First-principles data

compound; symmetry; functional; volume [Å³ per atom]; observed
wurtzite AlAs; P63mc; PBEsol+D3(BJ); 22.3; AlAs (F-43m): volume = 22.67 Å³/atom (diffraction)